With r2SCAN+rVV10, we obtain for Sn3Ge3N8 in P-6 a mean electron effective mass of 0.17 m_e. Calculations on ordered AlP$_{0.5}$As$_{0.5}$ in R3m, No. 160 (+3% biaxial strain in the (0001) plane) with DFT-LDA yield a calculated band gap of 1.28 eV. Calculations on HgCdMg$_2$Te$_4$ in Cm, No. 8 (-0.75% biaxial strain in the (001) plane) with DFT (PBEsol) yield a hole mass (harmonic mean over directions) of 0.225 m_e, an energy relative to the unstrained cell of 0.581 meV/atom and a mean in-plane stress, positive in tension of -0.350 GPa. Calculations on gold (Au) with DFT (PBE) yield a volume of 17.9 Å³/atom. In the lab, Au (Fm-3m) shows a volume of 16.96 Å³/atom (diffraction). With DFT (PBEsol), we obtain for L10 NiFe in P4/mmm (at 1.5 GPa) a lowest optical phonon at the zone centre (negative if imaginary) of 215.2 cm⁻¹. With HSEsol, we obtain for Bi4Ti3O12 in C2/m a calculated smallest direct gap of 3.803 eV. With SCAN, we obtain for Pb$_5$C$_4$Ge in R3m, No. 160 a density of states within about 0.2 eV of the Fermi level of 0.175 states/eV per atom. Calculations on ordered Ge$_{0.25}$Si$_{0.75}$O$_2$ in C2, No. 5 (-1% uniaxial strain along [001]) with DFT (PBEsol) yield a volume of 14.6 Å³/atom. With DFT (PBEsol), we obtain for niobium phosphide (NbP) in I4$_1$md, No. 109 (+1% biaxial strain in the (001) plane) a lowest optical phonon at the zone centre (negative if imaginary) of 179.0 cm⁻¹. With SevenNet-0 (machine-learned potential), we obtain for Cu$_2$Co in P$\bar{3}$m1, No. 164 a volume of 11.3 Å³/atom. With r2SCAN meta-GGA, we obtain for RuO2 in P42/mnm a volume of 10.4 Å³/atom. Experimentally, it has a volume of 10.45 Å³/atom (diffraction). Calculations on Rh$_5$B$_4$ in P6$_3$/mmc, No. 194 (+2% uniaxial strain along [11-20]) with DFT (PBEsol) yield a volume of 10.7 Å³/atom. Experiment gives unstrained Rh5B4 (P63/mmc) a volume of 10.72 Å³/atom (diffraction).